Simulation summary

| Formula | Space group | System | Functional | Remark | Net moment [μB per atom] | experiment |
|---|---|---|---|---|---|---|
| D03 triiron silicide | - | at the lattice parameters of Fe3Ga | GGA-PBEsol | - | 1.30 | unstrained Fe3Si (Fm-3m): saturation moment per atom = 1.2 μB (saturation magnetization) |
| Br6 Cr1 Fe1 | - | 2D form | HSE | not the ground state; doubtful | 0.50 | - |
| beta-cobalt metal | - | - | r²SCAN | - | 1.83 | saturation moment per atom = 1.7 μB (close-packed cubic) |
| hexagonal As1 Mn3 Ni3 P2 | P-6 | +2.4% biaxial strain in (0001), no Poisson relaxation | rev-vdW-DF2 | - | 0.78 | - |
| trigonal As1 Br1 V1 | P3m1 | under uniaxial strain of +2% in the [1-100] direction, other dimensions fixed | PBE+D3(BJ) | - | 0.28 | - |
| CeTe3 (cerium tritelluride) | - | 2D form, both in-plane lattice constants changed by -1% | r2SCAN+rVV10 | doubtful | 0.20 | - |
| Li5VP2O9 | I4/mcm | +0.5% biaxial strain in the (100) plane | GGA-PBE | - | 0.12 | - |
| Nb2VN3 | Immm | at 3 GPa | BLYP | - | 0.24 | - |
| ReMn2Cu3Al6 | C2/m | +4.5% uniaxial strain along [001] | GGA-PBE | - | 0.46 | - |
| EuTiO3 | Pm-3m | at 12 GPa | SCAN | - | 1.39 | EuTiO3 (perovskite, slightly tetragonal at low temperature, I4/mcm) at ambient pressure: saturation moment per atom = 1.346 μB (powder, SQUID magnetometry) |
| cubic Ni3 Pt1 | Pm-3m | at the lattice parameters of Ni3Fe | r²SCAN | - | 0.67 | unstrained Ni3 Pt1 (Cu3Au type (L1_2), ordered, Pm-3m): saturation moment per atom = 0.38 μB (annealed, ordered; extrapolated to 0 K) |
| orthorhombic Cr1 N3 Ti1 Zr1 | Imm2 | - | GGA-PBEsol | - | 0.36 | - |
| 1T-Li2MnO2 | - | uniaxially strained by +1% along [0001] | GGA-PBEsol | - | 1.00 | - |
| VNF | Cmmm | - | GGA-PBEsol | not the ground state | 0.33 | - |
| NaCrP2O7 | P21 | - | r²SCAN | - | 0.27 | - |
| trigonal Cd1 Mn3 Te4 | P-3m1 | - | GGA-PBEsol | not the ground state | 1.43 | - |
| rhombohedral Ca1 Fe2 Hf1 O6 | R32 | external pressure of 3 GPa | GGA-PBE | - | 0.59 | - |
| RhCo | P-6m2 | -1% biaxial strain in the (0001) plane | LDA | - | 0.91 | - |
| monoclinic Ge4 Ir3 La2 Mn3 | P2/m | -1.5% isotropic strain within the (001) plane | GGA-PBEsol | - | 0.54 | - |
| hexagonal Cs1 Ni1 O9 P3 | P-6c2 | - | r²SCAN | - | 0.14 | - |
| tetragonal Co4 Fe5 Pt1 | P4/mmm | - | optB88-vdW | - | 2.07 | - |
| cubic Cd1 Ni2 O4 | Fd-3m | spin-polarized, FM | GGA-PBEsol | - | 0.28 | - |
| orthorhombic As2 Na3 V1 | Ibam | - | GGA-PBE | - | 0.00 | - |
| cubic Al1 O4 Ru2 | Fd-3m | - | GGA-PBE | - | 0.14 | - |
| monoclinic Fe1 O3 P1 | C2/m | - | rev-vdW-DF2 | not the ground state | 0.00 | - |
| rhombohedral Fe2 Li1 Ni3 O8 | R3m | - | PBE+U | - | 0.21 | - |
| rhombohedral Co1 Ir1 | R-3m | uniaxially strained by +1.2% along [0001] | GGA-PBEsol | - | 0.00 | - |
| fcc elemental iron | Fm-3m | - | LDA | not the ground state | 0.00 | Fe (fcc, Fm-3m): saturation moment per atom = 2.5 μB (film, metastable fcc, epitaxial, high-spin, lattice constant 3.65 A) |
| hexagonal Co4 Sc1 Si1 | P-6m2 | +2.4% isotropic strain within the (0001) plane | r²SCAN | - | 0.95 | - |
| CoNiAl2 | P4/mmm | on the lattice of CoPtAl2 | GGA-PBE | - | 0.16 | - |
| monoclinic Li2IrO3 (lithium iridate) | C2/m | uniaxially strained by +3% along [001] | r²SCAN | - | 0.17 | - |
| trigonal Ni1 Pt2 Rh1 | P3m1 | at the lattice parameters of RhCo2Ni | GGA-PBE | - | 0.32 | - |